Simulation summary

| Compound | Symmetry | Case | Theory | Volume per atom [Å³ per atom] | observed |
|---|---|---|---|---|---|
| MoReS6 | P4/m | under an applied pressure of 8 GPa | SevenNet-l3i5 (machine-learned potential) | 19.8 | - |
| Al2AsSb | P3m1 | - | PBE+D3 | 26.7 | - |
| VPt3 | Pm-3m | - | DFT-PBEsol | 14.4 | volume = 14.59 Å³/atom (diffraction) |
| In4N3As | Amm2 | - | GFN1-xTB (tight binding) | 19.4 | - |
| Y2SbVO7 | Imma | - | PBE+U | 12.5 | - |
| PtAg3 | Pm-3m | - | EAM (force field) | 15.9 | - |
| Cs2Te | Fm-3m | - | DFT (LDA) | 53.0 | - |
| MgPbSSe | R3m | - | PET-OMat-S (machine-learned potential) | 23.8 | - |
| MnSeO4 | Cmcm | no spin | DFT (r2SCAN) | 11.4 | MnSeO4 (Pnma): volume = 13.39 Å³/atom (diffraction) |
| Cd2Hg2S3Se | Pmm2 | - | Stillinger-Weber (force field) | 25.7 | - |
| NiGe | F-43m | - | MACE-MPA-0 (machine-learned potential) | 19.3 | NiGe (Pnma): volume = 13.40 Å³/atom (diffraction) |
| TiGeSi | Fdd2 | -1.6% equibiaxial strain in (001) | PET-OMat-S (machine-learned potential) | 14.8 | - |
| Bi2Os2O7 pyrochlore | - | +1.5% equibiaxial strain in (001) | SevenNet-l3i5 (machine-learned potential) | 13.1 | - |
| VHfZrNbO8 | I-4 | - | DFT (r2SCAN) | 10.8 | - |
| Na3AsS4 | P-421c | - | PBE+D3(BJ) | 20.8 | - |
| ordered TiSi0.625Ge0.375 | P2/m | +4.5% equibiaxial strain in (001) | DFT-PBEsol | 15.3 | - |
| SnZn2PAs | P4mm | - | PET-OMat-S (machine-learned potential) | 23.2 | - |
| SnSi2O6 | C2 | - | DFT-PBE | 14.8 | - |
| klockmannite CuSe | - | +3% equibiaxial strain in (0001) | MACE-MPA-0 (machine-learned potential) | 21.5 | unstrained CuSe (P63/mmc): volume = 19.31 Å³/atom (diffraction) |
| Zn4GeSi3N8 | P-4 | - | MACE-MPA-0+D3(BJ) (machine-learned potential) | 10.6 | - |
| rutile-type SiO2 | - | - | WC | 8.0 | volume = 7.75 Å³/atom (diffraction) |
| RuIr | P4/mmm | - | SevenNet-0 (machine-learned potential) | 14.2 | - |
| RuWO5 | Amm2 | - | PET-OMat-S (machine-learned potential) | 13.4 | - |
| B2AsSb | P-4m2 | - | RPBE+D3 | 16.1 | - |